Calculated properties

formula & symmetry & case & method & remark & result & measured \\
\hline
Nb6Ga2C & I4/mmm & - & r2SCAN meta-GGA & - & volume 16.3 Å³/atom & - \\
C4H8N3O4As & P1 & - & rVV10 & doubtful: two programs disagree under rVV10 & hole mass (harmonic mean over directions) 4.725 m_e & - \\
Hf3Zr2VN6 & P3m1 & -1% biaxial strain in the (0001) plane & HSE06 hybrid DFT & - & computed band gap 0.00 eV & - \\
AgCo$_{4}$ & I4/m & constrained to the IrCo$_{4}$ lattice & TASK & - & computed band gap 0.00 eV & - \\
Hg3SeTe2 & Cc & - & PET-MAD-S 1.6+D3(BJ) (machine-learned potential) & - & formation energy -0.20 eV/atom & - \\
Rb$_{5}$CuO$_{2}$Te & P4/mmm & - & DFT (PBEsol) & - & elastic constant C33 45.10 GPa; elastic constant C44 6.08 GPa; Poisson's ratio (Hill average) 0.314; longitudinal speed of sound in a polycrystal 3.042 km/s; transverse speed of sound in a polycrystal 1.583 km/s; elastic Debye temperature 166.0 K & - \\
NaCu2VS4 & P-42m & - & SCAN & - & electron effective mass 2.96 m_e & - \\
LuSF & R$\bar{3}$m & under +2.25% shear between [0001] and [11$\bar{2}$0] & DFT (PBEsol) & - & hole mass (harmonic mean over directions) 0.500 m_e; energy relative to the unstrained cell 0.820 meV/atom; shear stress 0.656 GPa & - \\
Cs$_{2}$AgAuCl$_{6}$ & I4/mmm & +2.4% [001] uniaxial strain, lateral dimensions fixed & DFT (PBEsol) & - & computed smallest direct gap 0.660 eV & - \\
KC$_{2}$N$_{2}$I & C2/m & +2% [010] uniaxial strain, lateral dimensions fixed & HSE06 hybrid DFT & - & computed band gap 5.95 eV & - \\
V$_{6}$MoFe & P4/mmm & +1.6% equibiaxial strain in (001) & DFT (PBEsol) & - & density of states within about 0.2 eV of the Fermi level 1.007 states/eV per atom; energy relative to the unstrained cell 7.520 meV/atom; mean in-plane stress, positive in tension 5.824 GPa & - \\
Cd7BeSeTe7 & R3m & - & SevenNet-0 (machine-learned potential) & - & shear modulus (Hill average) 9.45 GPa; Young's modulus (Hill average) 26.04 GPa; elastic constant C11 45.70 GPa; elastic constant C12 27.49 GPa; elastic constant C13 27.95 GPa; elastic constant C33 63.61 GPa & - \\
MgTl$_{2}$HfTe$_{4}$ & P4/nbm & - & DFT-LDA & doubtful: it includes the strain energy of another functional's geometry & formation energy -0.46 eV/atom & - \\
CuGeSe$_{2}$ & R$\bar{3}$m & - & EV93 & - & density of states within about 0.2 eV of the Fermi level 0.556 states/eV per atom & - \\
Ti$_{3}$S$_{4}$Te$_{2}$ & P3m1 & - & rev-vdW-DF2 & - & volume 21.4 Å³/atom & - \\
BaCd$_{2}$P$_{2}$ & P$\bar{3}$m1 & - & r2SCAN meta-GGA & - & lattice constant a 4.426 Å; lattice constant c 7.601 Å; density 5.461 g/cm³; mean distance to the nearest neighbour 2.789 Å; shortest distance from Cd to its first shell of neighbours 2.670 Å; longest distance from Cd to its first shell of neighbours 2.765 Å & a = 4.402 Å (powder, Guinier X-ray diffraction) \\
GeSi7 & P-4m2 & - & GFN1-xTB (tight binding) & - & volume 22.2 Å³/atom & - \\
FeNiMn$_{2}$O$_{6}$ & R3 & constrained to the FeNiTi$_{2}$O$_{6}$ lattice & DFT (PBEsol) & doubtful: the run may have ended in a false, metastable or unconverged electronic or spin state & magnetic moment 1.05 μB/atom & - \\
In$_{2}$AlP$_{2}$As & P3m1 & (0001) plane strained biaxially by +1.6%, remaining dimensions unchanged & GFN1-xTB (tight binding) & - & energy relative to the unstrained cell 5.483 meV/atom; mean in-plane stress, positive in tension 2.137 GPa & - \\
TaNb$_{2}$MoS$_{8}$ & Pmm2 & under uniaxial strain of +1% in the [100] direction & r2SCAN+D3(BJ) & - & lattice constant a 3.325 Å; lattice constant b 12.19 Å; lattice constant c 5.692 Å; density 5.175 g/cm³; mean distance to the nearest neighbour 2.445 Å; shortest distance from S to its first shell of neighbours 2.422 Å & - \\
InVO$_{4}$-III & - & +2% equibiaxial strain in (001) & DFT (PBEsol) & - & computed smallest direct gap 3.109 eV & - \\
Ca$_{6}$Ga$_{2}$O & Fm$\bar{3}$m & - & DFT (PBEsol) & - & volume 25.0 Å³/atom & - \\
BaRuPF & P4/nmm & under uniaxial strain of +2% in the [100] direction & DFT (PBEsol) & - & volume 19.1 Å³/atom & - \\
Ta$_{5}$VRhNi & P1 & - & HSE06 hybrid DFT & - & computed band gap 0.00 eV & - \\